First-principles data

compound; symmetry; system; theory; remark; result; expt.
CsVBr6; F-43m; -; TASK; -; calculated smallest direct gap 0.860 eV; -
NOBr; Pnma; -; DFT (LDA); -; calculated smallest direct gap 1.116 eV; -
Ga2TeSe4; I4/m; +1% uniaxial strain along [001]; CAM-B3LYP; -; "calculated smallest direct gap 5.020 eV; energy relative to the unstrained cell 0.537 meV/atom; uniaxial stress, positive in tension 0.735 GPa"; -
Bi3AgS5; C2/m; +3% biaxial (100) strain at constant perpendicular cell length; hybrid DFT (HSE06); -; calculated smallest direct gap 1.115 eV; unstrained Bi3AgS5 (C2/m): band gap = 0.6 eV (polycrystal, 295 K, diffuse reflectance absorption edge)
C6H7N3O3; P2_1/c; +0.8% equibiaxial strain in (001); r2SCAN+D3(BJ); -; calculated smallest direct gap 3.414 eV; -
InAl5P2As4; P3m1; -; DFT (r2SCAN); -; calculated smallest direct gap 1.757 eV; -
zinc blende InP; -; shear strain of +2.25% between the [001] and [110] directions; TASK; -; calculated smallest direct gap 1.680 eV; unstrained InP (F-43m): band gap = 1.35 eV (300 K)
orthorhombic V2O5; Pmmn; -; HSE06+D3; -; "calculated smallest direct gap 3.895 eV; median energy of the optical transitions 7.785 eV"; smallest direct gap = 2.3 eV (powder, diffuse reflectance)
C28H30O2S2; P-1; -; HSE06+D3(BJ); -; calculated smallest direct gap 1.549 eV; -
Ge2Sb2Se5; Cm; -; mBJ; doubtful: the gap is so narrow that the bands may be crossed or inverted; calculated smallest direct gap 0.296 eV; -
TaLaN2O; Fmmm; +1.5% biaxial (001) strain at constant perpendicular cell length; TASK; -; calculated smallest direct gap 1.287 eV; unstrained TaLaN2O (alloy, Imma): band gap = 2.0 eV (optical measurement)
ScLi3As2; P-3m1; -; MGGAC; -; calculated smallest direct gap 1.246 eV; -
ZnHgMg2S4; P3m1; -; hybrid DFT (HSE06); -; "calculated smallest direct gap 2.158 eV; hole mass (harmonic mean over directions) 0.504 m_e"; -
C4H12F4O2S2Sn2; P-1; -; DD-r2SCANH; -; calculated smallest direct gap 7.380 eV; -
KTaO3; Cmmm; -; N12-SX; -; "calculated smallest direct gap 4.531 eV; hole mass (harmonic mean over directions) 2.110 m_e"; KTaO3 (Pm-3m): smallest direct gap = 4.15 eV (295 K, spectroscopic ellipsometry)
AlBrI2; P-1; at p = 2 GPa; rev-vdW-DF2; -; calculated smallest direct gap 2.584 eV; -
NaH6PO6; P2_12_12_1; at p = 7.5 GPa; DD-r2SCANH; -; calculated smallest direct gap 10.73 eV; -
C9Fe3O9Te2; P-1; at p = 0.5 GPa; hybrid DFT (HSE06); -; calculated smallest direct gap 2.687 eV; -
TaSr2NO3; Immm; -; DFT (LDA); -; calculated smallest direct gap 0.559 eV; -
Be4CsAs3; P4/mmm; -; B3PW91; -; calculated smallest direct gap 1.817 eV; -
C24H20Si; P-42_1c; +1% equibiaxial strain in (110); HSE06+D3; -; "calculated smallest direct gap 5.193 eV; energy relative to the unstrained cell 0.027 meV/atom; mean in-plane stress, positive in tension 0.163 GPa"; -
SnBi2SrO6; R3; -; DFT (r2SCAN); -; calculated smallest direct gap 3.418 eV; -
GeSi5N8; F-43m; -; AM05; -; calculated smallest direct gap 3.448 eV; -
TaLaBa2O6; C2/m; under uniaxial strain of -1% in the [100] direction; hybrid DFT (HSE06); -; calculated smallest direct gap 5.199 eV; -